Simulation summary

At the r2SCAN+rVV10 level, GeS2Se2Sn [Pm] (remark: doubtful) shows a hole effective mass (harmonic mean over directions) of 0.557 m_e.
At the EAM (force field) level, Co3Cu2NiPt6 [C2/m] shows a vt (polycrystal) of 1.896 km/s and a Debye temperature (elastic) of 271.9 K.
According to mBEEF, BeCd2Te3 [P3m1] ((0001)-plane biaxial strain: +2.4%) has an E_strained − E_unstrained of 7.116 meV/atom and an average in-plane stress (tensile positive) of 1.722 GPa.
According to PET-MAD-S 1.6 (machine-learned potential), ordered TiGa0.2Al0.8 [P4/mmm] has a G_VRH of 69.54 GPa, an E_Hill of 173.1 GPa, an elastic stiffness coefficient c11 of 209.2 GPa, an elastic stiffness coefficient c12 of 45.53 GPa, an elastic stiffness coefficient c13 of 84.55 GPa and an elastic stiffness coefficient c33 of 169.0 GPa.
According to PET-OMat-S (machine-learned potential), Sn3As2Se5S [P1] has a volume of 28.5 Å³/atom.
At the PET-OMAD-S (machine-learned potential) level, Ag2ZnGeS2Se2 [Fmm2] (remark: without LO-TO splitting) shows a top zone-centre optical mode of 338 1/cm.
At the optB86b-vdW level, hexagonal palladium silicide shows a volume of 14.2 Å³/atom. As measured, it has a volume of 13.94 Å³/atom (diffraction).
At the DFT (PBEsol) level, NiSi [Pmmn] (+3% shear strain between [010] and [100]) shows a density of states within about 0.2 eV of the Fermi energy of 0.281 states/eV per atom, an average vF of 5.716 10⁵ m/s, an E_strained − E_unstrained of 4.069 meV/atom and a τ of 3.861 GPa.
At the rVV10 level, InSbTe3 [R3m] (applied [1-100]–[0001] shear of +3%) shows a density of states within about 0.2 eV of the Fermi energy of 0.163 states/eV per atom, an E_strained − E_unstrained of 0.175 meV/atom and a τ of 0.051 GPa.
According to DFT (PBEsol), AsMgNaO4 [I-4] (pressurized to 20 GPa) has a calculated band gap of 3.99 eV.
At the HSE06 hybrid DFT level, AuGa [Pnma] (remark: doubtful: it relaxed to a cell whose proportions differ from the given one's by over 8%) shows a calculated band gap of 0.00 eV. As measured, it has a band gap of 0 eV (B31, a metal, no gap).
According to SCAN, AlBIn2P4 [Amm2] has a calculated band gap of 0.59 eV.